ordered AlP0.25Sb0.25As0.5 in I-4, neutral As vacancy (V_As) (site 1 of 2), 32-atom supercell, referenced to the pure elements by r2SCAN meta-GGA -> formation energy 4.32 eV
ZrTiO4 in C2/m by MACE-MPA-0+D3(BJ) (machine-learned potential) -> formation energy -3.35 eV/atom [expt.: ZrTiO4 (alloy, Pbcn): formation enthalpy = -2024 kJ/mol (298 K, oxide-melt solution calorimetry)]
Hf1 Rh3 in Pm-3m, (111) facet, 9.1 Å slab by optB86b-vdW (remark: doubtful: it includes the strain energy of another functional's geometry) -> surface energy 2.49 J/m2
ordered Hf0.5Zr0.25Ti0.25O2 in I-42m, neutral Zr-on-Hf antisite (Zr_Hf), supercell of 24 atoms by PBE0 -> theoretical widest gap near the Fermi level 5.784 eV, theoretical gap between filled and empty levels 5.784 eV
ordered In0.2Ga0.4Al0.4Sb in Cm, neutral Sb-on-Ga antisite (Sb_Ga) (site 1 of 2), 30-atom supercell, referenced to the pure elements by PET-OMat-S (machine-learned potential) -> formation energy 1.42 eV
delta′-Ti2N, (110) facet, 4.4 Å slab by DFT (PBEsol) -> work function 3.32 eV
Ga2Al2AsSb3 in R3m, neutral Ga vacancy (next to 4 Sb), 32-atom cell, from the pure elements by PET-OMat-S (machine-learned potential) -> formation energy 2.04 eV
ordered In0.8Al0.2As0.4Sb0.6 in R3m, (11-20) facet, 6.8 Å slab by r2SCAN meta-GGA -> surface energy 0.52 J/m2
Hg1 Te1 in F-43m, (110) facet, 4.6 Å slab by DFT (PBE) -> electron affinity 3.65 eV [expt.: Hg1 Te1 (F-43m): electron affinity = 5.5 eV]
N3 Nb1 Ti1 Zr1 in Imm2, neutral Zr vacancy (V_Zr), 30-atom supercell, referenced to the pure elements by PW91 (remark: doubtful: it includes the strain energy of another functional's geometry) -> formation energy 2.10 eV
PdCoO2 delafossite, (11-20) facet, 8.4 Å slab by DFT-LDA -> work function 4.96 eV [expt.: PdCoO2 (R-3m): work function = 7.8 eV (single crystal, (0001) face, scanning tunnelling microscopy)]
Ge2 Sb1 Ta1 in R3m by PET-MAD-S 1.6 (machine-learned potential) -> formation energy 0.23 eV/atom
WMo3S2Te6 in P-6m2, I substituting for S, 1 in 6 by rev-vdW-DF2 (remark: doubtful) -> net spin moment of the cell 0.322 μB, largest spin moment on one atom 0.067 μB
CdZnO2 in P4/mmm, (110) surface, 4.5 Å film by DFT (PBEsol) -> mean distance to the nearest neighbour 2.139 Å, distance between the film's outermost nuclei 2.431 Å, shortest distance between two atoms 2.015 Å
S1 Sn1 in Pnma, (010) facet, 8.0 Å slab by DFT (PBE) -> electron affinity 3.96 eV [expt.: S1 Sn1 (Pnma): electron affinity = 3.65 eV (single crystal, 300 K, XPS and IPES)]
Y2ScInGa2N6 in Cm by DFT (PBEsol) (remark: doubtful: the cell and its end members may not have kept one structure) -> energy of mixing from Sc3InGa2N6 and Y3InGa2N6 in the Cm structure 18.77 meV/atom
Ga1 In2 Sb3 in P3m1, neutral In-on-Ga antisite (In_Ga), supercell of 24 atoms by optB88-vdW -> density of states within about 0.4 eV of the Fermi level 0.043 states/eV per atom
Ga1 Mn1, film with its surfaces parallel to the (110) planes, parent-cubic {100} orientation, thickness of about 9 Å, with replacement of the outermost gallium by aluminum by DFT (PBEsol) -> density of states within about 0.2 eV of the Fermi level 0.649 states/eV per atom, spin polarisation near the Fermi level -2.76 %, largest spin moment on one atom 2.520 μB
CdHg2S3 in Cmc21 by PET-OMat-S+D3(BJ) (machine-learned potential) -> formation energy -0.35 eV/atom
Sn2S2SeTe in P3m1, Sb substituting for Te, under -2% of biaxial strain in the (0001) plane (on the ordered crystal's own axes), 1 in 4 by DFT-LDA -> substitution energy 0.23 eV
ZrC, (001) film, about 12 Å thick, with Nb for the outermost Zr by DFT (PBE) -> mean distance to the nearest neighbour 2.198 Å, height between the outermost atoms 9.219 Å, distance from a replaced site to the nearest atom of the rest of the film 2.031 Å
zinc blende Si0.5Ge0.5, (110) facet, H-capped slab of thickness 9.9 Å by DFT (PBEsol) -> theoretical smallest direct gap 1.011 eV
6R-PbI2, free-standing 2D crystal, layer count 1 by DFT-LDA -> theoretical band gap 2.42 eV [expt.: PbI2 (P63mc): optical gap = 2.58 eV (nanostructure, 3 layers, 3 nm, 4 K, exciton photoluminescence peak wavelength)]
I2 S1 Sb2 Se1 in Pmn21 by HSE06@PBE -> theoretical widest gap near the Fermi level 2.093 eV, theoretical gap between filled and empty levels 2.093 eV
ordered PtGe0.5Si0.5 in Pmma, (100) facet, 9.9 Å slab by DFT-LDA -> density of states within about 0.2 eV of the Fermi level 0.189 states/eV per atom
MgZn5O6 in Cm, N substituting for O (site 5 of 6), 8.33% N by DFT (PBE) -> lattice constant a 17.08 Å, lattice constant b 3.285 Å, lattice constant c 5.283 Å, mean distance from the doped site to its 4 nearest neighbours 1.964 Å, change in volume per atom -0.094 %
ordered Hf0.2Ti0.8N in Immm by DFT (PBE) -> lattice constant a 3.056 Å, lattice constant b 4.327 Å, lattice constant c 15.29 Å, density 7.228 g/cm³, mean distance to the nearest neighbour 2.134 Å, shortest distance between two atoms 2.118 Å
O2 Si1 in Pna21, (010) facet, 10.7 Å slab by DFT (PBE) -> electron affinity 4.34 eV [expt.: O2 Si1 (amorphous): electron affinity = 0.9 eV (300 K, approximate)]
O1 Rb1 in Immm by DFT (PBEsol) -> volume 21.7 Å³/atom
PdNi3 in Pmmm by DFT (PBEsol) -> volume 11.5 Å³/atom
Au2 Cu1 In3 Ni6 in Pmm2 by DFT (PBEsol) -> volume 15.7 Å³/atom
MgZnCd2O4 in Cmc21 by r2SCAN meta-GGA -> mean distance from Cd to its 4 nearest neighbours 2.206 Å